DFT results

formula; symmetry; system; theory; remark; result; measured
MoSSe; -; sheet; r²SCAN; doubtful: it includes the strain energy of another functional's geometry; enthalpy of formation -0.86 eV per atom; -
NbC (niobium(IV) carbide); P-6m2; -; r²SCAN; -; average volume per atom 11.6 Å³/atom; NbC (Fm-3m): volume = 11.16 Å³/atom (diffraction)
HfZrCN; P3m1; m/n superlattice, m = 3, n = 3; GGA-PBE; -; enthalpy of formation -1.23 eV per atom; -
TaNb5C3N3; P31m; m/n superlattice, m = 1, n = 1; PW91; -; density of electronic states g(E) within roughly 0.4 eV on either side of the Fermi level 0.406 states/eV per atom; -
MoS2 (molybdenum(IV) sulfide); -; 2D slab, untwisted bilayer, S facing a hollow of the other layer; PBE+D3(BJ); -; "unit-cell parameter a 3.152 angstrom; mean nearest-neighbor separation 2.401 angstrom; thickness between the outermost atoms 9.158 angstrom; centre-to-centre interlayer spacing 6.024 angstrom"; -
CuAl2S4; -; sheet, two layers, turned 180°, S over S; PBE+D3; doubtful; work function φ 6.58 eV; -
InMnO3; P6_3/mmc; -; GGA-PBEsol; not the ground state; "density of electronic states g(E) within roughly 0.4 eV on either side of the Fermi level 0.170 states/eV per atom; largest atomic spin magnetic moment 3.337 Bohr magnetons"; InMnO3 (P63cm): ordered moment = 3.25 μB (for Mn, at 1.5 K, by neutron diffraction, on a powder)
ZnSnSbAs; I2_12_12_1; m/n superlattice, m = 1, n = 1; r²SCAN; -; average distance from As to its 4 nearest neighbors 2.581 angstrom; -
WS2; -; sheet, two layers, parallel, S over S; PBE+D3(BJ); -; "unit-cell parameter a 3.156 angstrom; mean nearest-neighbor separation 2.409 angstrom; thickness between the outermost atoms 9.836 angstrom; centre-to-centre interlayer spacing 6.682 angstrom"; -
ordered TiMo0.5W0.5Se4; P-6m2; m/n superlattice, m = 2, n = 2; r2SCAN+D3(BJ); -; "D_calc 6.569 g/cm³; mean nearest-neighbor separation 2.543 angstrom; unit-cell parameter a 3.384 angstrom; c 51.36 angstrom; average distance from Mo to its 6 nearest neighbors 2.544 angstrom; average distance from W to its 6 nearest neighbors 2.547 angstrom"; -
Bi2Se2Te; -; 2D slab; HSE06@PBE; -; conduction band minimum below the vacuum level 4.49 eV; -
PbTl2GeTe2; -; 2D slab, parallel bilayer, Te-on-Tl stacking; PBE+D3(BJ); -; "density of electronic states g(E) within roughly 0.2 eV on either side of the Fermi level 0.110 states/eV per atom; interlayer binding energy Eb of the two sheets 0.364 J m⁻²"; -